DFT results

We ran r2SCAN on tetragonal CsAgF3 (I4/mcm) and found that its largest atomic magnetic moment is 0.42 Bohr magnetons, its μ_0M is 0.00 T and its energy by which FM order is favored over the best competing order is -26 meV per magnetic atom.
We ran r2SCAN+rVV10 on orthorhombic SrCdSb2 (Pnma) and found that its net magnetization is 0.00 μ_B/atom.
When trigonal Eu3Au2Zn2As4 (P-3m1) is calculated with r2SCAN, the E_form is -0.93 eV/atom.
We ran r2SCAN+U on triclinic Na3BiCo2W2O12 (P1) and found that its largest atomic magnetic moment is 2.87 Bohr magnetons, its μ_0M is 0.00 T and its energy by which FM order is favored over the best competing order is -19 meV per magnetic atom.
We ran r2SCAN on GaS (R3m) and found that its average volume per atom is 22.6 Å^3/atom. Experimentally, GaS (P63/mmc) has a volume of 21.57 Å³/atom (diffraction).
We ran r2SCAN on monoclinic CsKAgF6 (Cm) (remark: the magnetic order is undecided) and found that its largest atomic magnetic moment is 0.37 Bohr magnetons, its μ_0M is 0.00 T and its energy by which FM order is favored over the best competing order is -1 meV per magnetic atom.
We ran PBE on cubic Y5Mg3 (Im-3m) and found that its shear modulus of elasticity is 11 GPa and its modulus of elasticity in tension is 29 GPa.
We ran r2SCAN+rVV10 on Ta5Ni2OsSe2 (P4mm) (remark: the magnetic order is undecided) and found that its net magnetization is 0.12 μ_B/atom.
When orthorhombic TaNiB (Pnma) is calculated with PBEsol, fully quasi-harmonic, the mean linear thermal expansion coefficient at 300 K (full QHA, PBEsol) is 6.5 ×10⁻⁶ K⁻¹.
When triclinic Ca2Ti5O12 (P-1) is calculated with r2SCAN, the average volume per atom is 10.9 Å^3/atom.
When Bi2MoO6 (Pca21) is calculated with r2SCAN, the average volume per atom is 13.9 Å^3/atom. Experiment gives it a volume of 13.64 Å³/atom (diffraction).
We ran r2SCAN on cubic MnCuZn2 (Fm-3m) and found that its largest atomic magnetic moment is 3.77 Bohr magnetons, its μ_0M is 0.83 T, its magnitude of the spin polarization at the Fermi level is 22 % and its energy by which FM order is favored over the best competing order is 106 meV per magnetic atom.
When monoclinic bismuth chloride (BiCl3) (P21/c) is calculated with HSE06, the calculated direct band gap is 4.18 eV.
We ran r2SCAN on trigonal CaGe2Cl4 (P-3m1) and found that its net magnetization is 0.00 μ_B/atom.
When TlBi2InTe4 (R-3m) is calculated with r2SCAN+rVV10, the E_form is -0.32 eV/atom.
When monoclinic ordered Ba0.2Ca0.8S (C2/m) (site: Ba) is calculated with a calculation of Ce³⁺'s light (PBEsol ΔSCF and a learned potential's force constants), the width of each of the two Ce³⁺ emission bands at 300 K is 204 meV.